At the HSE level, Mg2PBr (No. 156) shows a calculated E_g (direct) of 2.630 eV.

According to r²SCAN, Ni4PtGe (P-6m2) has a DOS within ~0.2 eV of E_F of 1.185 states/eV per atom.

At the GGA-PBE level, Mn6AlBSb (P-6) (no spin) shows a unit-cell parameter a of 6.596 Å, a cell length c of 2.833 Å, a density of 7.611 g/cm^3 and an average nearest-neighbor distance of 2.274 Å.

According to PBE+D3(BJ), 1T-TiSe2 (+1% (0001) biaxial strain) has a unit-cell parameter a of 3.516 Å, a cell length c of 5.827 Å, a density of 5.477 g/cm^3, an average nearest-neighbor distance of 2.548 Å, a d_min(Ti–first shell) of 2.548 Å and a distance from Ti to its farthest first-shell neighbor of 2.548 Å. Experimentally, unstrained TiSe2 (hexagonal, P-3m1) has a density of 5.26 g/cm³. Experimentally, unstrained TiSe2 (octahedral, P-3m1) has a = 3.535, c = 6.004 Å.

According to r²SCAN+D3(BJ), TiHfSe2Te2 (No. 156) (-1% (0001) biaxial strain) has a DOS within ~0.2 eV of E_F of 0.236 states/eV per atom, an E_strain of 2.169 meV per atom and an average in-plane normal stress (+ tensile, − compressive) of -1.106 GPa.

At the revPBE+D3(BJ) level, zinc-blende CdS (F-43m) shows a shear modulus (VRH average) of 13.74 GPa, an isotropic Young's modulus in the Voigt–Reuss–Hill (VRH) scheme of 38.29 GPa, a stiffness matrix element C11 of 69.03 GPa, a stiffness matrix element C12 of 55.17 GPa and a stiffness matrix element C44 of 21.68 GPa. When CdS (P63mc) is measured, the shear modulus is 15 GPa. When CdS (hexagonal, P63mc) is measured, the Young's modulus is 42 GPa (polycrystal, 293 K).

According to PW91, ordered Ga0.5Al0.5N (No. 156) has a calculated bandgap of 2.63 eV.

According to GGA-PBEsol, a freestanding sheet of BiSbTe3 (remark: without LO-TO splitting) has a highest Γ-point phonon frequency of 171 cm-1.

According to HSE06@PBE, NbOCl3 (P-421m) (+3.6% uniaxial strain along [100]) has a calculated bandgap of 4.52 eV.

At the PBE+D3(BJ) level, ordered Zr0.5Ti0.5Cl4 (No. 3) (+0.5% (001) biaxial strain) shows a V/N of 26.4 Å³/atom.

At the SevenNet-0 (machine-learned potential) level, Sc8P3I3 (No. 12) shows a V/N of 24.2 Å³/atom.

According to SevenNet-0 (machine-learned potential), Pd3IrGeSi3 (No. 6) has an enthalpy of formation of -0.55 eV per atom.

According to PET-MAD-S 1.6 (machine-learned potential), ordered Ga0.5Al0.5P (No. 160) (-1.5% (11-20) biaxial strain) has a V/N of 20.0 Å³/atom.

At the vdW-DF2 level, rhombohedral perovskite AlBiO3 (uniaxial strain ε = -1.2% along [0001]) shows an electron band mass of 0.43 m_0.

At the r²SCAN level, Ti3Cu2Al (Pmmn) (+2.4% uniaxial strain along [010], other dimensions held) shows an average nearest-neighbor distance of 2.620 Å, a d_min(Ti–first shell) of 2.714 Å and a distance from Ti to its farthest first-shell neighbor of 3.052 Å.

According to GGA-PBEsol, ordered In0.4Ga0.6As (No. 119) ([110] axis strained by +2.25%, remaining dimensions unchanged) (remark: without LO-TO splitting) has a highest Γ-point phonon frequency of 253 cm-1. As measured, unstrained In0.4Ga0.6As (alloy, F-43m) has a highest zone-centre phonon of 260 cm⁻¹ (far-infrared reflectivity).